With HSEsol, we obtain for the (10-11) As$_{3}$P surface (space group #166) (21.7 Å thin film) a theoretical E$_{g}$ of 0.0 eV.
With DFT-LDA, we obtain for alpha-MgCl$_{2}$ a theoretical E$_{g}$ of 5.2 eV. As measured, MgCl2 (R-3m) has a band gap of 9.2 eV.
Calculations on Ru$_{2}$ThB$_{2}$ (space group #70) with r²SCAN+SOC yield a theoretical E$_{g}$ of 0.0 eV.
Calculations on AgNa$_{2}$LiO$_{2}$ (space group #15) with HSE06@PBE yield a theoretical E$_{g}$ of 3.0 eV.
With PBEsol0, we obtain for CdCl2-type CoCl2 (space group R-3m) a theoretical E$_{g}$ of 4.8 eV. In experiments on CoCl2 (R-3m), the optical gap is 3.35 eV (single crystal, charge-transfer absorption edge).
With PBE+D3(BJ), we obtain for SnMg$_{2}$GeO$_{6}$ (space group #8) a theoretical E$_{g}$ of 0.4 eV.
Calculations on Sc$_{2}$O$_{3}$ (space group #60) with HSE yield a theoretical E$_{g}$ of 5.4 eV. Measurements on Sc2O3 (Ia-3) find a band gap of 5.7 eV.
Calculations on the (11-20) AlIn$_{2}$P$_{2}$As surface (space group #156) (4.2 Å thin film) with DFT-LDA yield a theoretical E$_{g}$ of 1.9 eV.